First-principles data

At the revPBE level, MnP-type IrSi [Pnma] shows an average volume per atom of 14.5 A^3/atom. In the lab, it shows a volume of 13.99 Å³/atom (diffraction). At the optB88-vdW level, cubic cerium monosulfide (CeS) [Fm-3m, no. 225] shows a local spin moment on Ce of 0.69 μB. In the lab, it shows an ordered moment of 0.57 μB (for Ce). According to PBE+D3, Na3MoO4Cl [P4/nmm] has an E_f of -2.08 eV per atom. According to HSEsol, Heusler SnMnCo2 has an E_f of -0.17 eV per atom. Measurements on it find a formation enthalpy of -62.5 kJ/mol (give or take 0.029, at 298 K, by direct synthesis calorimetry). At the r2SCAN+D3 level, rock-salt CaS [Fm-3m] shows an E_f of -2.51 eV per atom. When it is measured, the formation enthalpy is -460.2 kJ/mol, or -2.385 eV/atom (298 K). According to r2SCAN+D3, langbeinite dithallium dicadmium sulfate (remark: D3 may have made this false) has a unit cell dimension a of 10.400 Å. In the lab, it shows a = 10.374 Å (diffraction). At the GGA-PBEsol level, zircon-type holmium(III) phosphate shows a maximum phonon frequency at Γ with the non-analytical term correction of 1164 cm-1. According to GLLB-SC, monoclinic disodium hexatitanate (Na2Ti6O13) [C2/m, no. 12] (on the r2SCAN structure) has a calculated bandgap energy of 5.33 eV. In the lab, it shows a band gap of 3.5 eV (powder). According to optB88-vdW, Reuss's bound, as under hydrostatic pressure, monoclinic CaSi2O5 has a K_0 of 163 GPa. When it is measured, the bulk modulus is 178.2 GPa (titanite structure, A2/a, isothermal, high-pressure phase, K' fixed at 4, high-pressure X-ray diffraction). At the optB88-vdW level, cubic Laves phase Co2Nb shows a unit cell dimension a of 6.717 Å. When it is measured, a = 6.758 Å (C15 Cu2Mg type). According to BEEF-vdW, Pb2O3 [P21/c] has a calculated direct band gap of 1.13 eV. According to HSE06+D3, orthorhombic ZrCuRbS3 [Cmcm, no. 63] has an E_f of -1.49 eV per atom. At the HSE06 with spin-orbit coupling level, orthorhombic cadmium monoantimonide (CdSb) [Pbca, no. 61] (on the r2SCAN+rVV10 structure) shows a calculated bandgap energy of 0.50 eV. Measurements on it find a band gap of 0.5 eV. At the HSE06 level, monoclinic osmium digermanide (OsGe2) [C2/m, no. 12] shows an E_f of -0.16 eV per atom. At the optB86b-vdW level, MnGa4 [Im-3m] shows a unit cell dimension a of 5.566 Å. Experimentally, it has a = 5.596 Å (cubic PtHg4 type, 300 K, powder X-ray diffraction). According to HSE06+D3, rock-salt CsH [Fm-3m] has an E_f of -0.28 eV per atom. In experiments on CsH (Fm-3m), the formation enthalpy is -54.2 kJ/mol (at 298 K, from a table of recommended values).